First-principles data

SevenNet-0 (machine-learned potential) gives Zn₂NaBO₃F₂ (R3̄c) (5 GPa) an atomic volume of 12 Å³/atom. When CsI (Pm-3m) is measured, the volume is 47.62 Å³/atom (diffraction). WC gives CsI (Fm3̄m) an atomic volume of 56 Å³/atom. r2SCAN gives NiIrGeSi (Pmc2₁) an atomic volume of 14 Å³/atom. MACE-MPA-0 (machine-learned potential) gives Zn3Ga (Immm) (-1% biaxial strain in the (001) plane) an atomic volume of 16 Å³/atom.